Calculated properties

PdAu2Bi3 [R3m] | r2SCAN | bulk modulus K: 83 GPa
V2RuOs [Fm-3m], no spin | r2SCAN | bulk modulus K: 292 GPa
Eu2IrPtSn4 [Amm2] | r2SCAN | bulk modulus K: 71 GPa
ZrCrGe [Pnma] | r2SCAN | bulk modulus K: 122 GPa
Th3O4NH [I-4m2] | r2SCAN | bulk modulus K: 175 GPa
KNbSe2 [P63/mmc], spin-restricted | r2SCAN | bulk modulus K: 64 GPa
Li2Si2O5 [C2/c] | r2SCAN | bulk modulus K: 59 GPa
LiTaOF4 [C2] | r2SCAN+rVV10 | bulk modulus K: 36 GPa
inverse spinel Mg2TiO4 [Imma] | r2SCAN | bulk modulus K: 160 GPa [experiment: Mg2TiO4 (cubic inverse spinel, Fd-3m): bulk modulus = 166 GPa (powder, 300 K, high-pressure XRD)]
CaAlSn [P63/mmc] | r2SCAN | bulk modulus K: 47 GPa
HfZrZn2 [Fm-3m] | r2SCAN | bulk modulus K: 120 GPa
Mg8O7F2 [P-1] | r2SCAN+rVV10 | bulk modulus K: 128 GPa
YCuBi2 [P4/nmm] | r2SCAN | bulk modulus K: 68 GPa
NiSiP4 [P2/m] | r2SCAN | bulk modulus K: 129 GPa
Be2BO2N [P3m1] | PBE | bulk modulus K: 258 GPa
Cu2FeS6 [Pnnm] | PBE | bulk modulus K: 91 GPa